Calculated properties

Compound, Space group, System, Theory, Remark, Volume [Å³/atom], lab value
cubic InCoSb, F-43m, -, DFT-PBEsol, -, 19.0, -
D022 VPt₃, I4/mmm, (001)-plane biaxial strain: +2.4%, SevenNet-0 (machine-learned potential), -, 15.2, unstrained VPt3 (I4/mmm): volume = 14.36 Å³/atom (diffraction)
MoW3S3Se5, P3m1, -, r²SCAN+D3(BJ), -, 19.5, -
TaCo, Pm-3m, -, mBEEF, not the ground state, 14.1, -
trigonal K₂LiMnH₆, P-3m1, -, PET-OMat-S (machine-learned potential), -, 13.9, -
trigonal In₇GaSe₄S₄, P3m1, uniaxial [0001] strain of -1.5%, r²SCAN+D3(BJ), -, 27.1, -
rhombohedral Cs₃K₂AuBi₂, R-3m, -, DFT-HSE06, -, 44.1, -
orthorhombic TiAg₆Al₅, Cmmm, -, DFT-r2SCAN, -, 16.4, -
TiNb4, C2/m, +1.6% uniaxial strain along [100], DFT-PBEsol, -, 17.4, -
monoclinic NaH₂I, P2₁/m, -, PET-MAD-S 1.6+D3(BJ) (machine-learned potential), doubtful, 23.0, -
rhombohedral Ir₄Bi₄TeS₃, R3, -, LAK, -, 22.0, -
Nb5Ru, P4/mmm, -, MACE-MPA-0 (machine-learned potential), -, 17.4, -